hcp Co (P63/mmc), -2% uniaxial strain along [1-100] by PET-OMat-S (machine-learned potential) -> frequency of the lowest Γ-point optical mode (negative values denote imaginary frequencies) 152.0 cm^-1
Sr2SiF8 (C2/m) by PBEsol -> low-frequency dielectric constant 6.5
Cs2TeBr4I2 (I4/mmm) by HISS -> m_e* 0.38 m_e
PbBr3 (C2/m), +2.25% shear, axes [100] and [010] by rev-vdW-DF2 (remark: without LO-TO splitting) -> highest optical phonon frequency at Γ 214 cm^-1
HfRhNiSn (F-43m) by SevenNet-0 (machine-learned potential) -> formation energy -0.63 eV atom⁻¹
AlNiCoTi (Pmmm) by PET-OMat-S (machine-learned potential) -> frequency of the lowest Γ-point optical mode (negative values denote imaginary frequencies) 136.7 cm^-1
CaCu4In (F-43m) by HSE06 -> frequency of the lowest Γ-point optical mode (negative values denote imaginary frequencies) 99.85 cm^-1
NaScCdCl6 (P3) by r2SCAN+SOC (remark: doubtful) -> directional harmonic mean hole mass ⟨1/m_h*⟩⁻¹ 1.841 m_e
CuSn2GaO4 (C2/m), +3% uniaxial strain along [001] by mTASK -> computed energy band gap 1.98 eV
AlAu2Zn (P4/mmm), same cell size and shape as MgAu2Al by HISS+SOC -> density of electronic states g(E) within roughly 0.2 eV on either side of the Fermi level 0.186 states/eV per atom, average electron speed at the Fermi level 13.78 10⁵ m/s
AgInTe2 (I-42d) by PBEsol+D3(BJ) -> average volume per atom 31.8 A^3/atom; vs measured: volume = 33.02 Å³/atom (diffraction)
V2Li2Se5S (P1) by r2SCAN (remark: doubtful) -> m_e* 1.62 m_e
Cu2GaYTe4 (P2/m) by PBEsol -> frequency of the lowest Γ-point optical mode (negative values denote imaginary frequencies) -54.20 cm^-1
SnMgLi2Se4 (P2/m) by PBEsol -> formation energy -0.92 eV atom⁻¹
Ti2As2TeSe (Imm2) by r2SCAN -> density of electronic states g(E) within roughly 0.4 eV on either side of the Fermi level 0.193 states/eV per atom, maximum phonon frequency at Γ (simulation cell) 301.8 cm^-1, TiAsTe–TiAsSe mixing energy (Immm endmembers as reference) 21.91 meV/atom
NbAg3 (P4/nmm) by PBEsol+DMFT -> computed energy band gap 0.00 eV
HfNb2 (Cmmm) by PBEsol (remark: without LO-TO splitting) -> highest optical phonon frequency at Γ 201 cm^-1
Ca2CuAuN (P4/mmm) by HSE06 (remark: without LO-TO splitting) -> highest optical phonon frequency at Γ 602 cm^-1
AuMoTiHf (P4mm) by MACE-MPA-0 (machine-learned potential) -> compression modulus 144 GPa
In2Pd4YCa (P-6m2) by MACE-MPA-0 (machine-learned potential) -> frequency of the lowest Γ-point optical mode (negative values denote imaginary frequencies) 47.46 cm^-1
CuLaAs2 (R-3m) by TM -> average volume per atom 20.4 A^3/atom
potassium lutetium sulfide (P-3m1) by HSE06 -> average volume per atom 25.3 A^3/atom; vs measured: KLuS2 (R-3m): volume = 24.61 Å³/atom (301 K, diffraction)
CeNaSe2 (R-3m) by HSE06 -> highest spin moment of any atom 0.987 μ_B
C54 titanium disilicide by r2SCAN -> largest Ti–ligand distance in the first coordination shell 2.777 Å